Computed values

Compound	Space group	System	Theory	Result	lab value
β-CuCNS	P63mc	selenium dopant on a nitrogen site (SeN), substitution level 1/8	HSE06+D3(BJ)	computed widest gap near the Fermi level 1.520 eV; computed gap between filled and empty levels 0.262 eV; net spin moment of the cell 1 μB; largest spin moment on one atom 0.347 μB	undoped CuCNS (P63mc): band gap 3.6 eV
Sr2CaSnTe4	P2/m	-	DD-r2SCANH	computed widest gap near the Fermi level 2.591 eV; computed gap between filled and empty levels 2.591 eV	-